## monoclinic C6Cl2N4S2 (space group P21/c)
rVV10 results
volume: 15 Å³/atom
experimental value: volume = 15.53 Å³/atom (293 K, diffraction)

## LiSr4TaNb2O12 (space group I4/mmm)
HSE results
volume: 13 Å³/atom

## tetragonal scheelite BiVO4
HSE results
volume: 13 Å³/atom
experimental value: BiVO4 (Pbcn): volume = 13.44 Å³/atom (diffraction)

## rhombohedral Ge4Si3C (space group R3m), -1.5% (11-20) biaxial strain
GFN1-xTB (tight binding) results
volume: 20 Å³/atom

## trigonal Ca2PbBr6 (space group P-31m)
PET-OMat-S+D3(BJ) (machine-learned potential) results
volume: 33 Å³/atom

## Sr2PtCu (space group P63/mmc), -3% biaxial strain in the (0001) plane
CHGNet 0.3.0 (machine-learned potential) results
volume: 32 Å³/atom

## hexagonal KSnAs (space group P63mc), -2% (10-10) biaxial strain
SCAN results
volume: 31 Å³/atom
experimental value: unstrained KSnAs (P63mc): volume = 31.21 Å³/atom (diffraction)

## rhombohedral MgSbSe3 (space group R-3)
rev-vdW-DF2 results
volume: 27 Å³/atom

## tetragonal Li2MnSiSe4 (space group I-42m)
GGA-PBEsol results
volume: 23 Å³/atom

## Cu2ZnSnS4 (space group Ama2)
GGA-PBEsol results
volume: 20 Å³/atom
experimental value: Cu2ZnSnS4 (I-4): volume = 20.02 Å³/atom (293 K, diffraction)

## zircon-type YbVO4
GGA-PBEsol results
volume: 13 Å³/atom
experimental value: volume = 12.87 Å³/atom (diffraction)

## orthorhombic Ni8Al2P (space group Immm), under uniaxial strain of -1.2% in the [100] direction
MACE-MPA-0 (machine-learned potential) results
volume: 12 Å³/atom